Simulation summary

Measurements on Na2IrO3 (C2/m) find an ordered moment of 0.22 μB (single crystal, for Ir, single-crystal neutron diffraction). α-Na2IrO3 was studied in DFT-r2SCAN, where its mean density of states in a window of roughly ±0.4 eV centred on EF equals 0.340 states/eV per atom, its degree of spin polarisation around EF equals -65.79 % and its largest local magnetic moment (spin contribution) equals 0.451 μB.